Calculated properties

ThS in Fm-3m
functional: r2SCAN+rVV10
average volume per atom: 23.2 Å^3/atom
experiment: volume 22.80 Å³/atom (diffraction)

cubic Br3 Cu1 La3 in Pm-3m, No. 221
functional: r2SCAN+rVV10
average volume per atom: 31.7 Å^3/atom

monoclinic Be1 Mg4 O25 Si10 in Cc, No. 9
functional: r²SCAN
average volume per atom: 13.4 Å^3/atom

orthorhombic Ni1 S2 Se3 Ta2 in Cmcm, No. 63
functional: r2SCAN+rVV10
average volume per atom: 21.1 Å^3/atom

tetragonal I2 Se1 in P4/mmm, No. 123
functional: r2SCAN+rVV10
average volume per atom: 34.3 Å^3/atom

orthorhombic F6 Mg1 Si1 in Imma, No. 74
functional: r2SCAN+rVV10
average volume per atom: 15.0 Å^3/atom

monoclinic Cl4 F1 Hf1 In1 in C2/m, No. 12
functional: r2SCAN+rVV10
average volume per atom: 24.9 Å^3/atom

Ti2CdC MAX phase
functional: PBEsol
average volume per atom: 14.5 Å^3/atom

Sr2PdH5 in I4mm
functional: r²SCAN
average volume per atom: 12.9 Å^3/atom

rhombohedral S4 Sb2 Sr1 in R-3m, No. 166
functional: r2SCAN+rVV10
average volume per atom: 25.3 Å^3/atom

hexagonal Li2 P1 Pd1 in P63/mmc, No. 194
functional: r²SCAN
average volume per atom: 14.3 Å^3/atom

orthorhombic C1 F2 Fe1 Lu2 in Immm, No. 71
functional: r2SCAN+rVV10
average volume per atom: 13.6 Å^3/atom